DFT results

Compound; Space group; System; Theory; Remark; Result; lab value
La-Cr-Al compound La₂CrAl₃; P6₃/mmc, #194; (101̄0)-oriented surface, film 9.9 angstroms in thickness; DFT (PBEsol); -; surface formation energy 1.14 J/m^2; -
molybdenum nickel germanide MoNi₁₄Ge; P4/mmm, #123; Pt_Ni (site 4 of 5), substitution level 1/28; r2SCAN meta-GGA; -; "mean density of states in a window of roughly ±0.4 eV centred on E_F 0.952 states/eV per atom; total spin magnetic moment of the cell 12.21 μB; largest local spin magnetic moment μ_spin 0.944 μB"; -
Pt-Ni-Cu-Al compound Pt₂Ni₃CuAl₆; Cm, #8; Ga_Pt (next to 8 Al, 1 Cu, 4 Ni and 1 Pt), substitution level 1/6; r2SCAN meta-GGA; -; substitution energy E_sub 2.63 eV; -
strontium platinum tungsten oxide SrPtWO₆; P312, #149; Fᵢ⁰, supercell size: 27 atoms; WC; -; "total spin magnetic moment of the cell 1 μB; largest local spin magnetic moment μ_spin 0.333 μB"; -
RbNaHg2Br6; R-3; -; HSE06 hybrid DFT; -; "lattice constant a 7.219 angstrom; c 25.24 angstrom; ρ_calc 4.326 g/cm3; average nearest-neighbor distance 2.888 angstrom; smallest interatomic separation 2.800 angstrom"; -
W-Ir-Rh compound W₂IrRh; I4/mmm, #139; -; r2SCAN meta-GGA; -; "mean density of states in a window of roughly ±0.2 eV centred on E_F 0.416 states/eV per atom; average band velocity magnitude at E_F 7.716 10⁵ m/s"; -
titanium iridium oxide Ti₂IrO₅; C2/m, #12; V_Ti⁰ (site 1 of 2), 48-atom simulation cell, with respect to the elemental phases; DFT (PBEsol); -; E_form 3.15 eV; -
ordered Cd₀.₇₅Hg₀.₂₅Te; Amm2, #38; Ga_Hg, substitution level 1/4; DFT (PBEsol); doubtful; substitution energy E_sub 0.10 eV; -
molybdenum diphosphide (MoP₂); Cmc2₁, #36; Ni_Mo, substitution level 1/12; HSE06 hybrid DFT; -; substitution energy E_sub 2.30 eV; -
La4BiAs2Te; P2/m; -; HSE06 hybrid DFT; -; mean density of states in a window of roughly ±0.4 eV centred on E_F 0.276 states/eV per atom; -
CaCuSn; P-62m; (10-10) surface, 19.1 Å film; r2SCAN meta-GGA; -; calculated E_gap 0.00 eV; -
Zr5S8; C2/m; neutral Zr vacancy (site 1 of 3), 26-atom cell, Zr-rich; WC; doubtful: it includes the strain energy of another functional's geometry; E_form 2.57 eV; -
titanium nitride (TiN); -; Sc_Ti, dopant: Sc, 3.7%; LDA (VWN); -; mean density of states in a window of roughly ±0.4 eV centred on E_F 0.406 states/eV per atom; -
rubidium copper bromide Rb₂CuBr₃; Pnma, #62; Cl_Br (site 1 of 3), substitution level 1/24; Hartree-Fock; -; "calculated widest DOS gap near the Fermi level E_F 11.02 eV; calculated energy gap between occupied and unoccupied states 11.02 eV"; -
Rh2CoAl3; P4/mmm; (101) surface, 11.1 Å film; MACE-MPA-0 (machine-learned potential); -; surface formation energy 2.39 J/m^2; -
CdAl₄As₄S; R3m, #160; Ge_Al (site 3 of 4), substitution level 1/16; r2SCAN meta-GGA; -; substitution energy E_sub 2.02 eV; -
Ti₂OF₅; Imm2, #44; -; HISS; doubtful: the cells may differ in a second way, such as a distortion that only some of them made, so their differences needn't come from the stated change; "mean density of states in a window of roughly ±0.4 eV centred on E_F 0.170 states/eV per atom; largest local spin magnetic moment μ_spin 0.380 μB"; -
Be2Cl3I; Cm; Cu substituting for Be, 1 in 12; PBEsol+D3(BJ); -; "total spin magnetic moment of the cell 1 μB; largest local spin magnetic moment μ_spin 0.432 μB"; -
Fe4IrAl5; -; (110) film, about 8 Å thick, with Zn for the outermost Al; HSE12; -; magnetic moment 1.14 μB per atom; -
hafnium tungsten titanium carbide HfWTi₃C₅; R3m, #160; Ti_Hf⁰, 40-atom simulation cell, with respect to the elemental phases; r2SCAN meta-GGA; -; E_form -0.02 eV; -
RhCu2; P-3m1; Co substituting for Rh, 1 in 9; r2SCAN meta-GGA; -; "mean density of states in a window of roughly ±0.4 eV centred on E_F 0.646 states/eV per atom; spin polarisation of the electronic states near the Fermi level -16.58 %; total spin magnetic moment of the cell 3.964 μB; largest local spin magnetic moment μ_spin 2.073 μB"; -
barium strontium chromium oxide BaSrCrO₄; P2₁/m, #11; (010)-oriented surface, film 14.4 angstroms in thickness; HSE06 hybrid DFT; -; "average nearest-neighbor distance 1.977 angstrom; height difference between the highest and lowest nuclei in the film 14.03 angstrom; smallest interatomic separation 1.725 angstrom"; -
Ti-Nb-Mo-Cu compound TiNbMoCu; F4̄3m, #216; -; optB88-vdW; -; calculated E_gap 0.00 eV; -
AlZn₅SeTe₅; P1, #1; long dopant–dopant distance; DFT (PBEsol); doubtful; pair association energy (negative favors association) 0.127 eV; -
ordered InP₀.₆As₀.₄; C2, #5; -; HSE06 hybrid DFT; -; "calculated widest DOS gap near the Fermi level E_F 1.079 eV; calculated energy gap between occupied and unoccupied states 1.079 eV"; InP0.6As0.4 (alloy, F-43m): band gap = 0.93 eV (film, 4 K, photoluminescence)
manganese palladium tin antimonide Mn₂Pd₄SnSb; R3̄m, #166; Bi_Sb, substitution level 1/4; r2SCAN meta-GGA; -; substitution energy E_sub 0.63 eV; -
NpOSe; P4/nmm; (100) surface, 3.8 Å film; DFT (PBEsol); doubtful: the result may have an error that comes from the set-up or the analysis; largest local spin magnetic moment μ_spin 2.669 μB; -
Sn4GeSe10; C2/m; sheet, 1 layer; r2SCAN+D3(BJ); -; calculated smallest valence-to-conduction band gap at the same k-point 0.784 eV; -
Ta-W-Pt compound TaW₅Pt₂; P4̄m2, #115; -; PET-OMAD-S (machine-learned potential); -; "polycrystalline transverse sound velocity 2.183 km s⁻¹; Debye temperature from elastic constants 291.8 K"; -
ordered HfS₁.₂₅Se₀.₇₅; P3m1, #156; Nb_Hf (site 2 of 4), substitution level 1/12; HSE06+D3(BJ); doubtful: the k-mesh, or the interpolation on it, may be too coarse; "calculated widest DOS gap near the Fermi level E_F 0.394 eV; total spin magnetic moment of the cell 0.500 μB; largest local spin magnetic moment μ_spin 0.362 μB"; -
BaZnTiSe4; P4/nbm; (100) surface, 8.1 Å film; HISS; -; electron affinity (EA) 3.63 eV; -
Ir-Co-Cu-Al compound IrCoCuAl; -; (110) thin film, thickness ≈ 8 Å, Ga substituted for the outermost Al; DFT (PBEsol); -; "mean density of states in a window of roughly ±0.2 eV centred on E_F 1.107 states/eV per atom; spin polarisation of the electronic states near the Fermi level -58.86 %; largest local spin magnetic moment μ_spin 1.503 μB"; -